Within DFT (PBEsol), Mg2HgZnSe3S (Cm) is found to have an atomic volume of 25 Å^3/atom.
ordered GaAs<sub>0.5</sub>Sb<sub>0.5</sub> (#39) was studied in DFT (PBEsol), where its atomic volume equals 25 Å^3/atom.
Experimentally, MgS (Fm-3m) has a volume of 17.61 Å³/atom (diffraction). MgS (#156) was studied in PET-MAD-S 1.6 (machine-learned potential), where its atomic volume equals 23 Å^3/atom.
OsHf<sub>2</sub>Si<sub>2</sub> (#12) was studied in DFT (PBEsol), where its atomic volume equals 16 Å^3/atom.
Sn<sub>2</sub>O<sub>3</sub>H<sub>2</sub> (#148) was studied in rev-vdW-DF2, where its atomic volume equals 13 Å^3/atom.
LaFCl<sub>2</sub> (#194) (biaxial ε<sub>∥</sub> = -1.6%, (0001) plane) was studied in SevenNet-l3i5+D3(BJ) (machine-learned potential), where its atomic volume equals 23 Å^3/atom.
Pu3Al (P4mm) was studied in DFT (PBEsol), where its atomic volume equals 20 Å^3/atom.
Within DFT (PBEsol), ordered Co<sub>2</sub>Si<sub>0.5</sub>Ge<sub>0.5</sub> (#26) is found to have an atomic volume of 11 Å^3/atom.
B<sub>2</sub>PAs (#160) (biaxial ε<sub>∥</sub> = -1.2%, (10-10) plane) was studied in r²SCAN-L, where its atomic volume equals 12 Å^3/atom.
Measurements on AuRbF4 (I4/mcm) at ambient pressure find a volume of 18.86 Å³/atom (diffraction). Within DFT-LDA, AuRbF<sub>4</sub> (#123) (external pressure of 10 GPa) is found to have an atomic volume of 16 Å^3/atom.
Pt<sub>7</sub>Co<sub>6</sub>Fe (#12) (biaxial ε<sub>∥</sub> = +2%, (001) plane) was studied in DFT (PBEsol), where its atomic volume equals 13 Å^3/atom.
Within PET-OMat-S (machine-learned potential), PbSn<sub>3</sub>Te<sub>4</sub> (#221) (external pressure of 3 GPa) is found to have an atomic volume of 31 Å^3/atom.
Within PET-OMAD-S (machine-learned potential), CuAg<sub>4</sub>Ba<sub>2</sub>Ge<sub>3</sub> (#115) is found to have an atomic volume of 22 Å^3/atom.
CoRu<sub>2</sub>W (#25) was studied in r²SCAN+rVV10, where its atomic volume equals 13 Å^3/atom.
HgMgGe<sub>2</sub>P<sub>4</sub> (#82) (uniaxial strain ∥ [001]: +1.2%) was studied in PBEsol+D3, where its atomic volume equals 22 Å^3/atom.
Experimentally, unstrained C4H4GaI3N2 (P-1) has a volume of 19.56 Å³/atom (123 K, diffraction). Within rVV10, C<sub>4</sub>H<sub>4</sub>GaI<sub>3</sub>N<sub>2</sub> (#2) (biaxial ε<sub>∥</sub> = -2.4%, (010) plane) is found to have an atomic volume of 18 Å^3/atom.
Co<sub>8</sub>Ir<sub>3</sub>Fe<sub>3</sub> (#65) (uniaxial strain ∥ [010]: +1.5%) was studied in r2SCAN meta-GGA (remark: doubtful), where its atomic volume equals 12 Å^3/atom.
GaAl3NAs3 (P3m1) was studied in GFN1-xTB (tight binding), where its atomic volume equals 20 Å^3/atom.
NaBiS2 (R3m) was studied in TM, where its atomic volume equals 24 Å^3/atom.
Within r2SCAN meta-GGA, CsYO<sub>2</sub> (#194) is found to have an atomic volume of 21 Å^3/atom.
Within r²SCAN+D3(BJ), C<sub>18</sub>H<sub>10</sub>Cl<sub>2</sub>P<sub>2</sub> (#14) is found to have an atomic volume of 12 Å^3/atom.
Within r²SCAN+rVV10, WZrSe<sub>4</sub> (#10) is found to have an atomic volume of 23 Å^3/atom.
Within r2SCAN meta-GGA, Hg<sub>2</sub>Cd<sub>3</sub>S<sub>3</sub>Te<sub>2</sub> (#119) is found to have an atomic volume of 29 Å^3/atom.
Pb<sub>5</sub>S<sub>2</sub>SeTe<sub>2</sub> (#107) was studied in DFT (PBEsol), where its atomic volume equals 30 Å^3/atom.